{"formula": "LiNiO2", "sg": "C2/c, no. 15", "experiment": "LiNiO2 (R-3m): highest zone-centre phonon = 545 cm⁻¹ (powder, Raman scattering)", "xc": "CHGNet 0.3.0 (machine-learned potential)", "remark": "without LO-TO splitting", "highest zone-center phonon frequency [cm-1]": 451}
{"formula": "MnWP2", "sg": "P63/mmc", "xc": "GGA-PBEsol", "formation energy [eV/atom]": -0.6}